Q: What does DFT (LDA) give for B<sub>2</sub>CS (I-42d) (remark: without LO-TO splitting)?
A: The highest phonon wavenumber at q = 0 (without LO–TO splitting) is 1035 cm⁻¹.

Task: estimate the DFT-r2SCAN result for ZnTeO<sub>4</sub> (P2/c) (on the lattice of ZnWO4) (remark: without LO-TO splitting).
Answer: highest phonon wavenumber at q = 0 (without LO–TO splitting) 785 cm⁻¹

Task: estimate the DFT-r2SCAN result for Ba<sub>2</sub>InAlO<sub>5</sub> (Imma) (remark: without LO-TO splitting).
Answer: highest phonon wavenumber at q = 0 (without LO–TO splitting) 818 cm⁻¹

Task: estimate the DFT-r2SCAN result for ordered Si<sub>0.5</sub>Sn<sub>0.5</sub> (P6<sub>3</sub>mc) (-0.5% biaxial strain in the (0001) plane) (remark: without LO-TO splitting).
Answer: highest phonon wavenumber at q = 0 (without LO–TO splitting) 355 cm⁻¹

Task: estimate the DFT-PBEsol result for hcp lithium (remark: without LO-TO splitting).
Answer: highest phonon wavenumber at q = 0 (without LO–TO splitting) 308 cm⁻¹

Q: What does vdW-DF3-opt1 give for RhCuAs (F-43m) (remark: without LO-TO splitting)?
A: The highest phonon wavenumber at q = 0 (without LO–TO splitting) is 237 cm⁻¹.

Task: estimate the PET-MAD-S 1.6 (machine-learned potential) result for La<sub>2</sub>Y<sub>2</sub>PSbBi<sub>2</sub> (P2/m) (+1.2% biaxial strain in the (100) plane) (remark: without LO-TO splitting).
Answer: highest phonon wavenumber at q = 0 (without LO–TO splitting) 208 cm⁻¹

Task: estimate the DFT-PBEsol result for Ta2WSi6 (C222) (remark: without LO-TO splitting).
Answer: highest phonon wavenumber at q = 0 (without LO–TO splitting) 429 cm⁻¹

Q: What does MACE-MPA-0 (machine-learned potential) give for AuPt<sub>2</sub>Zn (I-4m2) (-1% biaxial strain in the (001) plane) (remark: without LO-TO splitting)?
A: The highest phonon wavenumber at q = 0 (without LO–TO splitting) is 156 cm⁻¹.

Q: What does DFT-r2SCAN give for MgZr3 (I4/mmm) (-1.5% biaxial strain in the (001) plane) (remark: without LO-TO splitting)?
A: The highest phonon wavenumber at q = 0 (without LO–TO splitting) is 278 cm⁻¹.

Q: What does DFT-PBEsol give for Tl<sub>3</sub>IBr<sub>2</sub> (Immm) (remark: without LO-TO splitting)?
A: The highest phonon wavenumber at q = 0 (without LO–TO splitting) is 85 cm⁻¹.

Task: estimate the DFT-r2SCAN result for Ge<sub>2</sub>PtS<sub>2</sub>Te (P3m1) (remark: without LO-TO splitting).
Answer: highest phonon wavenumber at q = 0 (without LO–TO splitting) 228 cm⁻¹

Q: What does rev-vdW-DF2 give for Ag2HgGeTe4 (I-42m) (remark: without LO-TO splitting)?
A: The highest phonon wavenumber at q = 0 (without LO–TO splitting) is 201 cm⁻¹.

Task: estimate the DFT-HSE06 result for Sc<sub>3</sub>C<sub>2</sub> (P-3m1) (remark: without LO-TO splitting).
Answer: highest phonon wavenumber at q = 0 (without LO–TO splitting) 630 cm⁻¹

Q: What does DFT-PBEsol give for Si<sub>7</sub>C (Amm2) (on the lattice of Ge7C) (remark: without LO-TO splitting)?
A: The highest phonon wavenumber at q = 0 (without LO–TO splitting) is 536 cm⁻¹.

Q: What does PET-OMat-S (machine-learned potential) give for Cu3PSe4 (P-43m) (remark: without LO-TO splitting)?
A: The highest phonon wavenumber at q = 0 (without LO–TO splitting) is 299 cm⁻¹.

Q: What does r²SCAN+D3(BJ) give for NbS2F2 (P-1) (at 1 GPa) (remark: without LO-TO splitting)?
A: The highest phonon wavenumber at q = 0 (without LO–TO splitting) is 597 cm⁻¹.

Task: estimate the r²SCAN+D3(BJ) result for Sn<sub>2</sub>SiSe<sub>6</sub> (R-3) (on the lattice of Sn2GeSe6) (remark: without LO-TO splitting).
Answer: highest phonon wavenumber at q = 0 (without LO–TO splitting) 345 cm⁻¹

Q: What does DFT-r2SCAN give for HfSnGe2O8 (Pmmm) (remark: without LO-TO splitting)?
A: The highest phonon wavenumber at q = 0 (without LO–TO splitting) is 826 cm⁻¹.

Task: estimate the MACE-MPA-0 (machine-learned potential) result for MgVCl6 (R-3) (on the lattice of MgCrCl6) (remark: without LO-TO splitting).
Answer: highest phonon wavenumber at q = 0 (without LO–TO splitting) 324 cm⁻¹

Q: What does DFT-PBEsol give for ScNiCu (Cmcm) (remark: without LO-TO splitting)?
A: The highest phonon wavenumber at q = 0 (without LO–TO splitting) is 264 cm⁻¹.

Task: estimate the DFT-PBEsol result for CaCd<sub>2</sub>GeSi (I4mm) (remark: without LO-TO splitting).
Answer: highest phonon wavenumber at q = 0 (without LO–TO splitting) 334 cm⁻¹

Task: estimate the DFT-PBEsol result for Ca2IrH5 (I4mm) (remark: without LO-TO splitting).
Answer: highest phonon wavenumber at q = 0 (without LO–TO splitting) 1980 cm⁻¹

Task: estimate the SevenNet-l3i5 (machine-learned potential) result for HfV2N (P4/nmm) (remark: without LO-TO splitting).
Answer: highest phonon wavenumber at q = 0 (without LO–TO splitting) 595 cm⁻¹

Task: estimate the MACE-MPA-0 (machine-learned potential) result for CsLuO2 (P63/mmc) (remark: without LO-TO splitting).
Answer: highest phonon wavenumber at q = 0 (without LO–TO splitting) 489 cm⁻¹

Task: estimate the PET-OMAD-S (machine-learned potential) result for ZrTi<sub>2</sub>CuN (P4/mmm) (remark: without LO-TO splitting).
Answer: highest phonon wavenumber at q = 0 (without LO–TO splitting) 699 cm⁻¹

Task: estimate the PET-OMat-S (machine-learned potential) result for Ba<sub>2</sub>SrCaAu (P4/mmm) (remark: without LO-TO splitting).
Answer: highest phonon wavenumber at q = 0 (without LO–TO splitting) 186 cm⁻¹

Task: estimate the DFT-r2SCAN result for magnesium niobate (Amm2) (remark: without LO-TO splitting).
Answer: highest phonon wavenumber at q = 0 (without LO–TO splitting) 981 cm⁻¹
Measurements on MgNb2O6 (Pbcn) find a highest zone-centre phonon of 906.8 cm⁻¹ (powder, doped, Raman).

Q: What does DFT-PBEsol give for InGaAlSb<sub>3</sub> (Cc) (remark: without LO-TO splitting)?
A: The highest phonon wavenumber at q = 0 (without LO–TO splitting) is 309 cm⁻¹.

Q: What does MEAM (force field) give for MnCo<sub>7</sub> (Fm-3m) (remark: without LO-TO splitting)?
A: The highest phonon wavenumber at q = 0 (without LO–TO splitting) is 263 cm⁻¹.

Q: What does MACE-MPA-0 (machine-learned potential) give for LiSc<sub>2</sub>NbO<sub>6</sub> (R3) (+4.5% biaxial strain in the (0001) plane) (remark: without LO-TO splitting)?
A: The highest phonon wavenumber at q = 0 (without LO–TO splitting) is 674 cm⁻¹.

Q: What does PET-OMat-S (machine-learned potential) give for copper cadmium germanium sulfide (I-4) (on the lattice of Cu2ZnGeS4) (remark: without LO-TO splitting)?
A: The highest phonon wavenumber at q = 0 (without LO–TO splitting) is 369 cm⁻¹.
Measurements on unstrained Cu2CdGeS4 (Pmn21) find a highest zone-centre phonon of 388 cm⁻¹ (powder, 295 K, micro-Raman).